Calculated properties

[MACE-MPA-0 (machine-learned potential)] Mn2AuIn (P4/mmm, No. 123), biaxially strained by +2% in the (110) plane: V/N = 17.6 A^3/atom
[PBE] TiSnS2Se2, sheet, in-plane strain: +3%, biaxial: electron work function = 6.08 eV
[PBEsol] Cs2Sn2Cl3Br3 (Pmm2, No. 25), biaxially strained by -2.4% in the (001) plane (remark: doubtful: the gap is so narrow that the bands may be crossed or inverted): calculated smallest valence-to-conduction band gap at the same k-point = 0.078 eV; vs experiment: unstrained CsSnCl1.5Br1.5 (alloy, Pm-3m): band gap 2.26 eV (diffuse reflectance)
[PBEsol] ordered TiSi0.5Ge0.5 (P-6m2, No. 187), biaxially strained by -1.6% in the (0001) plane (remark: without LO-TO splitting): maximum zone-center phonon frequency (no LO-TO splitting) = 418 cm⁻¹
[MACE-MPA-0+D3(BJ) (machine-learned potential)] Ga2AlNAs2 (Imm2) (remark: doubtful: it relaxed to a cell whose proportions differ from the given one's by over 8%; without LO-TO splitting): maximum zone-center phonon frequency (no LO-TO splitting) = 510 cm⁻¹
[LDA] MoS3, sheet: harmonic mean of the directional hole effective masses = 1.460 mₑ
[PBEsol] HfB2 (P6/mmm), on the lattice of NbB2: electronic density of states near the Fermi level (within about 0.2 eV) = 0.094 states/eV per atom
[PBEsol] ordered Hf0.25Zr0.75N (Pm-3m, No. 221), with the lattice vectors of HfTi3N4: ⟨dNN⟩ = 2.148 Å, average distance from the Zr site to its 6 nearest neighbors = 2.148 Å
[r2SCAN+rVV10] CaIrO3-type NaMgF3, input geometry: Cmc2_1, No. 36: ΔEf = -3.52 eV atom⁻¹; vs experiment: NaMgF3 (Pnma): formation enthalpy -1716 kJ/mol (298 K)
[PBEsol] GdAuSn (F-43m, No. 216), with the lattice vectors of ScAuSn: ⟨dNN⟩ = 2.780 Å, average distance from the Gd site to its 4 nearest neighbors = 2.780 Å
[PBE] HfCrAlC (P6_3mc, No. 186), with the lattice vectors of TiCrAlC: electronic density of states near the Fermi level (within about 0.2 eV) = 0.522 states/eV per atom, spin polarization P close to the Fermi level = -34.08 %, max. atomic spin moment ms = 0.553 μB
[PBEsol] ordered Hf0.5Zr0.5N (P-6m2, No. 187), ε_[1-100] = -0.75%, uniaxial: ⟨ε⊥⟩ = 0.166 %
[r2SCAN] NaBiO3 (R-3c, No. 167): unit-cell parameter a = 5.718 Å, lattice constant c = 13.97 Å, density = 7.052 g/cc, ⟨dNN⟩ = 2.137 Å, minimum Bi–neighbor distance d_min = 2.101 Å; vs experiment: NaBiO3 (R-3): density 6.5 g/cm³ (given as relative density)
[PBE] ordered Hf0.8Zr0.2O2 (C2/m, No. 12) (remark: doubtful): harmonic mean of the directional hole effective masses = 0.732 mₑ
[PBEsol] ZrSiO4 (Cmmm): density = 4.927 g/cc, ⟨dNN⟩ = 1.853 Å, unit-cell parameter a = 6.372 Å, b = 6.552 Å, lattice constant c = 2.959 Å, average distance from the Zr site to its 6 nearest neighbors = 2.071 Å; vs experiment: ZrSiO4 (phase not stated): density 4.51 g/cm³ (293 K, approximate)
[WC] ordered Ti0.5Zr0.5S2 (P3m1, No. 156), ε_[11-20] = +0.75%, uniaxial (remark: doubtful: the gap is so narrow that the bands may be inverted): harmonic mean of the directional hole effective masses = 0.541 mₑ